Compound & Space group & Case & experiment & Method & Remark & Result \\
\hline
MnCo$_5$Ga$_2$ & I4/mmm, No. 139 & - & - & LDA & - & N(E) within ~0.2 eV of E$_F$ 0.980 states/eV per atom; spin polarization near E$_F$ -43.37 %; largest on-site spin moment 2.655 μB \\
Co2NiAl & Fm-3m & - & - & SCAN & - & N(E) within ~0.2 eV of E$_F$ 0.325 states/eV per atom; average Fermi velocity 5.072 10⁵ m/s; spin polarization near E$_F$ 20.94 %; largest on-site spin moment 1.243 μB \\
CaScIrPt & Amm2, No. 38 & - & - & vdW-DF-C09 & doubtful & N(E) within ~0.2 eV of E$_F$ 0.399 states/eV per atom; average Fermi velocity 5.051 10⁵ m/s \\
Pb2FeBiO6 & Fm-3m & on the lattice of Ba2FeBiO6 & - & AM05 & - & N(E) within ~0.2 eV of E$_F$ 0.156 states/eV per atom; spin polarization near E$_F$ -83.56 %; largest on-site spin moment 2.422 μB \\
CoNiAl & P3m1, No. 156 & - & - & PBEsol & - & N(E) within ~0.2 eV of E$_F$ 1.014 states/eV per atom; spin polarization near E$_F$ -48.01 %; modulus of rigidity (Hill average) 75.65 GPa; VRH-averaged elastic modulus E 196.4 GPa; second-order elastic constant C$_{11}$ 263.4 GPa; second-order elastic constant C$_{12}$ 119.1 GPa \\
Pb$_2$CGe & R3m, No. 160 & +1.5% axial strain along [0001] at fixed cross-section & - & r2SCAN & - & N(E) within ~0.2 eV of E$_F$ 0.240 states/eV per atom; average Fermi velocity 5.761 10⁵ m/s; energy relative to the unstrained structure 1.761 meV/atom; uniaxial normal stress (compression negative) 1.602 GPa \\
Mn$_3$Ir & Pm-3m, No. 221 & - & ordered moment 2.6 μB (L12 (AuCu3 type), for Mn) & PBEsol & - & N(E) within ~0.2 eV of E$_F$ 1.423 states/eV per atom; average Fermi velocity 3.322 10⁵ m/s; spin polarization near E$_F$ 7.59 %; largest on-site spin moment 0.288 μB \\
TaNb9 & P4/mmm & - & - & HSE06 & doubtful: the k-mesh, or the interpolation on it, may be too coarse & N(E) within ~0.2 eV of E$_F$ 1.207 states/eV per atom \\
Hf2TiSe3Te3 & P3m1 & - & - & MS-PBEl & - & N(E) within ~0.2 eV of E$_F$ 0.253 states/eV per atom \\
Ru$_9$Pt & P-6m2, No. 187 & - & - & WC & - & N(E) within ~0.2 eV of E$_F$ 0.884 states/eV per atom \\
BaCa$_2$Ag$_2$Ga$_2$ & R-3m, No. 166 & in the BaCa$_2$Zn$_2$Ga$_2$ lattice & - & SCAN+rVV10 & - & N(E) within ~0.2 eV of E$_F$ 0.821 states/eV per atom \\
TaRu2Al5 & I4/mmm & at 6 GPa & - & r2SCAN & - & N(E) within ~0.2 eV of E$_F$ 0.605 states/eV per atom; modulus of rigidity (Hill average) 100.9 GPa; VRH-averaged elastic modulus E 254.5 GPa; second-order elastic constant C$_{11}$ 321.9 GPa; second-order elastic constant C$_{12}$ 82.89 GPa; second-order elastic constant C$_{13}$ 136.6 GPa \\
NiAs-type IrSn & - & - & - & HSE06 & - & N(E) within ~0.2 eV of E$_F$ 0.284 states/eV per atom; average Fermi velocity 10.34 10⁵ m/s \\
L12 FePt$_3$ & - & (001) biaxial strain, ε = +0.8% & FePt3 (Pm-3m): ordered moment 3.3 μB (for Fe, in the phase with alternating ferromagnetic (110) sheets, on a bulk sample) & SCAN+rVV10 & not the ground state & N(E) within ~0.2 eV of E$_F$ 0.807 states/eV per atom; average Fermi velocity 4.217 10⁵ m/s; spin polarization near E$_F$ -19.65 %; largest on-site spin moment 3.515 μB; energy relative to the unstrained structure 1.715 meV/atom; average in-plane stress (tensile positive) 2.702 GPa \\
δ-Al$_3$Ni$_2$ & - & - & - & LDA (VWN) & - & N(E) within ~0.2 eV of E$_F$ 0.259 states/eV per atom \\
In$_2$GaAs$_3$ & I4/mmm, No. 139 & - & - & rev-vdW-DF2 & - & N(E) within ~0.2 eV of E$_F$ 0.548 states/eV per atom \\
BaNbS$_3$ & Pm-3m, No. 221 & +1.5% biaxial strain in (001), no Poisson relaxation & - & HSE06 & - & N(E) within ~0.2 eV of E$_F$ 0.238 states/eV per atom; energy relative to the unstrained structure 6.954 meV/atom; average in-plane stress (tensile positive) 3.113 GPa \\
ReS3Se3Ti2 & Cm & using the Hf2ReS3Se3 cell parameters & - & rev-vdW-DF2 & - & N(E) within ~0.2 eV of E$_F$ 0.330 states/eV per atom \\
HfAu$_5$Zn$_4$ & P4/mmm, No. 123 & +2% biaxial strain in (001), no Poisson relaxation & - & r2SCAN & - & N(E) within ~0.2 eV of E$_F$ 0.378 states/eV per atom; average in-plane stress (tensile positive) 4.970 GPa \\
MnCo3Pt2Ni2 & P-4m2 & - & - & PBEsol & - & N(E) within ~0.2 eV of E$_F$ 1.078 states/eV per atom; spin polarization near E$_F$ -24.29 %; largest on-site spin moment 3.275 μB; magneto-crystalline anisotropy energy per atom (positive values indicate an easy axis) -0.090 meV/atom; magneto-crystalline anisotropy energy (MAE) per volume (positive values favour an easy axis) -1.208 MJ/m³; M$_{orb}$ for the most magnetic atomic species 0.034 μB \\
Ag$_2$Cd$_2$InGa & Pm, No. 6 & (001) biaxial strain, ε = +2.4% & - & PBEsol & - & N(E) within ~0.2 eV of E$_F$ 0.325 states/eV per atom; energy relative to the unstrained structure 6.161 meV/atom; average in-plane stress (tensile positive) 2.067 GPa \\
NbS$_2$ & R-3m, No. 166 & -3% axial strain along [11-20] at fixed cross-section & - & SCAN+rVV10 & - & N(E) within ~0.2 eV of E$_F$ 0.543 states/eV per atom; average Fermi velocity 4.802 10⁵ m/s \\
ordered Al$_{0.5}$Ga$_{0.5}$Br$_3$ & Fm-3m, No. 225 & - & - & r2SCAN & - & N(E) within ~0.2 eV of E$_F$ 0.395 states/eV per atom \\
NbSnS2Se2 & R3m & at 3 GPa & - & mBEEF & - & N(E) within ~0.2 eV of E$_F$ 0.641 states/eV per atom \\
HfWS$_4$ & C2/m, No. 12 & - & - & r2SCAN+D3(BJ) & - & N(E) within ~0.2 eV of E$_F$ 0.499 states/eV per atom \\
AuSi4P2 & C2/m & - & - & WC & - & N(E) within ~0.2 eV of E$_F$ 0.284 states/eV per atom \\
NbNiSi$_3$ & Cmmm, No. 65 & +0.8% [001] uniaxial strain & - & PBEsol & - & N(E) within ~0.2 eV of E$_F$ 0.494 states/eV per atom; energy relative to the unstrained structure 0.537 meV/atom; uniaxial normal stress (compression negative) 1.538 GPa \\
NbCo & R-3m, No. 166 & - & - & PBEsol & - & N(E) within ~0.2 eV of E$_F$ 1.387 states/eV per atom; average Fermi velocity 3.551 10⁵ m/s; spin polarization near E$_F$ -22.03 %; largest on-site spin moment 0.783 μB; ΔE (vs. Pmma phase) 355.8 meV/atom \\
AgNi$_2$AlTe$_4$ & I-42m, No. 121 & in the AgZn$_2$AlTe$_4$ lattice & - & LDA & - & N(E) within ~0.2 eV of E$_F$ 0.753 states/eV per atom \\
A15 Cr$_3$Ge & - & -4.5% biaxial strain in (111), no Poisson relaxation & - & MS-B86bl & doubtful: the average over energy may be far from the value at the Fermi level itself, and can even change the other way & N(E) within ~0.2 eV of E$_F$ 0.644 states/eV per atom \\
AgInSeS & R3m, No. 160 & - & - & PBEsol+SOC & - & N(E) within ~0.2 eV of E$_F$ 0.260 states/eV per atom; average Fermi velocity 3.214 10⁵ m/s \\
MgCuZn$_2$O$_4$ & I-42m, No. 121 & - & - & PBEsol & - & N(E) within ~0.2 eV of E$_F$ 0.637 states/eV per atom; spin polarization near E$_F$ -96.67 %; largest on-site spin moment 0.557 μB \\